La6AgGa (I4/mmm), (100) surface, 13.3 Å film
functional: DFT (LDA)
computed energy gap: 0.00 eV

LaOH (R-3m)
functional: r2SCAN+D4+SOC
computed energy gap: 3.40 eV

Sb6Se2Te7 (Cm), sheet, 1 layer
functional: HSEsol
computed energy gap: 1.01 eV

Mo1 N2 W2 Zr1 (P4mm), (110) surface, t$_{film}$ = 8.5 Å
functional: HSE12+SOC
computed energy gap: 0.00 eV

ordered CdS$_{0.75}$Te$_{0.25}$ (Cm), (010) surface, t$_{film}$ = 10.6 Å
functional: hybrid DFT (HSE06)
computed energy gap: 2.37 eV

Ag3 Li4 (I4/mmm)
functional: AM05
computed energy gap: 0.00 eV

As1 Ni1 P1 Zr2 (P6$_{3}$/mmc), (11-20) surface, t$_{film}$ = 7.6 Å
functional: HSE12
computed energy gap: 0.00 eV

Sc4HfN4 (R-3m), (10-11) surface, 11.0 Å film
functional: optB88-vdW
computed energy gap: 0.00 eV

B1 Se1 (R-3m), nanosheet, 4-layer
functional: HSE12
computed energy gap: 3.18 eV

Al3 Cr1 Ge2 La3 (P-62m)
functional: PBEsol+DMFT
computed energy gap: 0.00 eV

Al1 Ca1 Pt1 (Pnma), (100) surface, t$_{film}$ = 10.6 Å
functional: hybrid DFT (HSE06)
computed energy gap: 0.00 eV

Cs1 Sb1 Sn1 (P6$_{3}$mc), (11-20) surface, t$_{film}$ = 6.7 Å
functional: DFT (r2SCAN)
computed energy gap: 0.85 eV

Hf1 Sc1 Sn1, (100)-cut slab, ~8 Å thick ({110} of the parent tetragonal lattice), outermost Sc replaced by Ti
functional: hybrid DFT (HSE06)
computed energy gap: 0.00 eV

Ag1 Pd1 Sn4 (P4/mmm)
functional: HISS
computed energy gap: 0.00 eV

Ni4 P2 Ti1 (P4$_{2}$/mnm), (001) surface, t$_{film}$ = 8.8 Å
functional: HISS
computed energy gap: 0.00 eV

Si6 V1 W2 (Immm), (010) surface, t$_{film}$ = 3.9 Å
functional: DFT-PBEsol
computed energy gap: 0.00 eV

Al10 Co8 Cu1 Ir1 (P2/m)
functional: DFT-PBEsol
computed energy gap: 0.00 eV

Mg1 N2 Sn1 (Pna2$_{1}$)
functional: HISS
computed energy gap: 3.07 eV
measured: Mg1 N2 Sn1 (alloy, Fm-3m): band gap 2.3 eV

O8 Sr2 Zr3 (C2/m), (110) surface, t$_{film}$ = 5.6 Å
functional: HISS
computed energy gap: 5.60 eV

Bi1 K1 S2 (P-3m1), (11-20) surface, t$_{film}$ = 8.1 Å
functional: hybrid DFT (HSE06)
computed energy gap: 2.66 eV
measured: Bi1 K1 S2 (R-3m): optical gap 1.55 eV (at room temperature, by diffuse reflectance, on a powder)

Mo1 Nb1 Si1 (Pnma), (001) surface, t$_{film}$ = 8.0 Å
functional: HSE12s
computed energy gap: 0.00 eV

Ga6 Sr1 (P4/nbm), (101) surface, t$_{film}$ = 11.9 Å
functional: DFT-PBEsol
computed energy gap: 0.00 eV

Ni1 O4 W1 (P2$_{1}$/c)
functional: TASK
computed energy gap: 0.37 eV
measured: Ni1 O4 W1 (monoclinic wolframite, P2/c): band gap 3.0 eV (powder, 300 K, optical absorption)

H1 Li1 Te1 (Pmc2$_{1}$)
functional: hybrid DFT (HSE06)
computed energy gap: 2.81 eV

La1 Mg3, (0001)-cut slab, ~8 Å thick, outermost La replaced by Sc
functional: vdW-DF-cx
computed energy gap: 0.00 eV

Ba2 Cd1 O2 S2 Zn1 (P3m1), (11-20) surface, t$_{film}$ = 6.1 Å
functional: DFT-PBEsol
computed energy gap: 2.21 eV

Au1 In1 Pd3 (Cmcm)
functional: DFT (LDA)
computed energy gap: 0.00 eV

MgCdAgInS4 (Cm)
functional: rVV10
computed energy gap: 0.34 eV

BaCoNiP2, (100) film, about 8 Å thick, with Eu for the outermost Ba
functional: DFT-PBEsol
computed energy gap: 0.00 eV

Sn11Si (C2)
functional: hybrid DFT (HSE06)
computed energy gap: 0.50 eV

Mo1 Se1 Te1 (Imm2), nanosheet, 2-layer
functional: hybrid DFT (HSE06)
computed energy gap: 1.50 eV

Ba2 La1 O3, (001)-cut slab, ~12 Å thick, indexed on the ordered crystal's axes
functional: DFT (LDA)
computed energy gap: 0.00 eV